Simulation summary

At the DFT-PBEsol level, CoNi3Si8 in Cmmm, no. 65 (+2.25% shear deformation between [100] and [001]) shows a density of states within about 0.4 eV of the Fermi level of 0.194 states/eV per atom, an energy relative to the unstrained cell of 1.066 meV/atom and a shear stress of 1.089 GPa. According to HSE06@PBE, ordered GaSe0.75S0.25 in P3m1, no. 156 has a calculated band gap of 1.64 eV. Measurements on PtSe2 (layered, P-3m1) find a C33 of 31.8 GPa (film, low-frequency Raman and coherent phonon spectroscopy). At the PBE+D3(BJ) level, CdI2-type platinum(IV) selenide shows an elastic constant C33 of 60.98 GPa and an elastic constant C44 of 44.46 GPa. At the DFT-PBEsol level, ordered Mg0.25Zn0.75O in Cm, no. 8 shows an energy relative to the Pc order of -0.426 meV/atom.